Calculations on Mg2ZnS3 (space group P-3m1) with PBEsol yield an average volume per atom of 16.9 Å3/atom.

With PBEsol, we obtain for trigonal ordered Cd<sub>0.75</sub>Hg<sub>0.25</sub>Se (space group #156) an average volume per atom of 28.5 Å3/atom.

With MACE-MPA-0 (machine-learned potential), we obtain for H2InFeO4 (space group Pm) (remark: not the ground state) an average volume per atom of 9.6 Å3/atom.

With PBE, we obtain for CuO (space group P42/mmc) (-1.5% biaxial strain in the (001) plane) an average volume per atom of 11.0 Å3/atom. As measured, unstrained CuO (C2/c) has a volume of 10.13 Å³/atom (diffraction).